DFT results

crystal & space group & system & method & remark & ω_max(Γ) [cm⁻¹] & measured \\
\hline
FePbF6 & #148 & - & DFT (PBEsol) & without LO-TO splitting & 474 & - \\
AcF2I & #164 & -1.6% uniaxial strain along [1-100] & rVV10 & without LO-TO splitting & 334 & - \\
infinite-layer CaFeO2 & #123 & - & hybrid DFT (HSE06) & without LO-TO splitting & 577 & - \\
W3Hg & #223 & on the lattice of Ta3Hg & HISS & without LO-TO splitting & 149 & - \\
Cd7Sn3 & #12 & - & DFT (r2SCAN) & without LO-TO splitting & 110 & - \\
In4BiSb2Se & #121 & +2% biaxial strain in the (100) plane & PET-OMAD-S (machine-learned potential) & without LO-TO splitting & 171 & - \\
VIn3O4Cl4 & Fmm2 & - & HSE06+D3(BJ) & without LO-TO splitting & 669 & - \\
TaPt2 & #71 & at 6 GPa & DFT (PBEsol) & without LO-TO splitting & 180 & - \\
ordered Sc0.25In0.5Al0.25N & #25 & - & hybrid DFT (HSE06) & without LO-TO splitting & 667 & - \\
SrAg2Te2 & #164 & - & DFT (LDA) & without LO-TO splitting & 137 & - \\
ZrTi2SSe5 & #156 & - & rVV10 & without LO-TO splitting & 306 & - \\
L12 Fe3Ga & - & -1% biaxial strain in the (001) plane & DFT (r2SCAN) & without LO-TO splitting & 313 & - \\
sodium hexafluoroplatinate (Na2PtF6) & #225 & - & vdW-DF2 & without LO-TO splitting & 558 & - \\
InGaO3 & #36 & -1.5% uniaxial strain along [100] & MACE-MPA-0+D3(BJ) (machine-learned potential) & without LO-TO splitting & 675 & - \\
SnGe6Pb & R3m & - & DFT (PBEsol) & without LO-TO splitting & 259 & - \\
delafossite copper indium oxide & #166 & +3.6% shear strain between [0001] and [1-100] & DFT (PBEsol) & without LO-TO splitting & 654 & unstrained CuInO2 (3-layer polytype, R-3m): highest zone-centre phonon 678 cm⁻¹ (powder, Raman) \\
ZrTe2S6 & #12 & -2% biaxial strain in the (001) plane & rVV10 & without LO-TO splitting & 301 & - \\
Be3HgS4 & #65 & - & PET-OMat-S (machine-learned potential) & without LO-TO splitting & 427 & - \\
aluminum monoxycarbide (Al2CO) & #166 & +3% biaxial strain in the (11-20) plane, other dimensions held & hybrid DFT (HSE06) & without LO-TO splitting & 732 & - \\
Cs2Na3AgF6 & #5 & - & SevenNet-l3i5 (machine-learned potential) & without LO-TO splitting & 319 & - \\
Ga2Al4AsSb5 & #156 & - & PET-OMat-S (machine-learned potential) & without LO-TO splitting & 343 & - \\
ordered Cd0.8Hg0.2Se & #160 & at 4 GPa & DFT (PBEsol) & without LO-TO splitting & 212 & - \\
Ti2SiN & #160 & - & DFT (PBEsol) & without LO-TO splitting & 596 & - \\
L12 trinickel silicide & - & - & BEEF-vdW & without LO-TO splitting & 317 & - \\
lanthanum nickel borocarbide (LaNi2B2C) & #139 & - & DFT (r2SCAN) & without LO-TO splitting & 1256 & - \\
ordered PtS0.5Se0.5 & #115 & -2% uniaxial strain along [110] & DFT (PBEsol) & without LO-TO splitting & 433 & - \\
ordered In2Sb0.5P0.5Bi & #82 & - & MACE-MPA-0 (machine-learned potential) & without LO-TO splitting & 271 & - \\
YRhNi & #74 & - & DFT (PBEsol) & without LO-TO splitting & 279 & - \\
SnGe8Si3 & #156 & - & optB88-vdW & without LO-TO splitting & 371 & - \\
Hf2SnGeO8 & C222 & - & DFT (PBEsol) & without LO-TO splitting & 815 & - \\
TiNiRu5 & #123 & - & HSE12 & without LO-TO splitting & 312 & - \\
PtRhSi & #216 & - & HSEsol & without LO-TO splitting & 368 & - \\